DFT results

Q: What does r2SCANh+D4 give for a sheet of Tl2O?
A: The ionization energy is 5.3 eV.

Task: estimate the PBE result for an arsenic-for-sulfur substitution (As$_{S}$) (next to 2 Nb and 1 W) in VW$_{2}$NbS$_{8}$ (space group No. 25) (with 12.5% arsenic) (remark: doubtful).
Answer: maximum local spin moment 0.000 Bohr magnetons

Q: What does LDA give for the (001) surface of rock-salt AgCl (space group Fm-3m) (8.4 Å film)?
A: The ionization energy is 5.9 eV.
Experimentally, AgCl (Fm-3m) has an ionisation energy of 6 eV (photoemission threshold).

Task: estimate the LAK result for the (1 0 0) face of Al$_{6}$P$_{3}$As$_{2}$Sb (space group No. 5) (18.0 Å slab).
Answer: ionization energy 5.6 eV

Q: What does PBE give for a slab cut parallel to the (001) plane of nickel monohydride (thickness of about 9 Å, with substitution of the outermost Ni by Li)?
A: The vacuum work function is 2.9 eV.

Q: What does PBEsol give for the (1 1 0) face of TiWRuCu (space group No. 99) (8.8 Å slab)?
A: The vacuum work function is 4.7 eV.

Task: estimate the MACE-MPA-0 (machine-learned potential) result for a neutral O vacancy (next to 1 Ge and 2 Mg) in MgGeO3 (space group C2/m) (30-atom cell, from the pure elements).
Answer: formation energy E$_{f}$ 4.0 eV

Task: estimate the PET-OMat-S (machine-learned potential) result for CaBe$_{2}$CS (space group No. 156).
Answer: elastic constant C$_{44}$ 61.22 GPa

Q: What does LDA give for Ta$_{3}$NbO$_{10}$ (space group No. 6)?
A: The formation energy per atom is -3.0 eV/atom.

Q: What does PBE give for a zirconium-for-calcium substitution (Zr$_{Ca}$) in Ca$_{2}$Pd$_{3}$Ge (space group No. 166) (with 25% zirconium)?
A: The DOS near E$_{F}$ (about ±0.4 eV) is 0.531 states/eV per atom.

Q: What does r2SCAN+D3(BJ) give for a neutral molybdenum vacancy (V$_{Mo}$) (site 1 of 3) in WMo$_{3}$S$_{2}$Se$_{6}$ (space group No. 8) (periodic cell with 24 atoms)?
A: The average outward movement of the atoms coordinating the defect site is 0.019 Å and the maximum atomic displacement in the host lattice is 0.504 Å.

Q: What does r2SCAN+rVV10 give for a nanosheet of WMoSe$_{4}$ (space group No. 51) (N = 2 layers)?
A: The theoretical energy band gap is 1.2 eV.
Measurements on Mo0.5W0.5Se2 (monolayer, P63/mmc) find an optical gap of 1.57 eV (monolayer, 300 K, photoluminescence).

Q: What does EAM (force field) give for the (1 1 0) face of CoPd$_{2}$Ni (space group No. 25) (6.4 Å slab)?
A: The surface energy γ is 1.6 J/m2.

Q: What does LDA give for the (11-20) face of In$_{2}$Ga$_{2}$AlP$_{5}$ (space group No. 160) (6.0 Å slab)?
A: The electron affinity χ is 5.0 eV.

Task: estimate the PBE result for Ti3CN2 (space group Immm).
Answer: DOS near E$_{F}$ (about ±0.2 eV) 0.367 states/eV per atom

Q: What does PBEsol give for the (010) surface of InAlGa2S6 (space group Cm) (7.4 Å film)?
A: The nearest-neighbor distance averaged over all atoms is 2.278 Å, the height difference between the highest and lowest nuclei in the film is 6.400 Å and the smallest interatomic separation is 2.184 Å.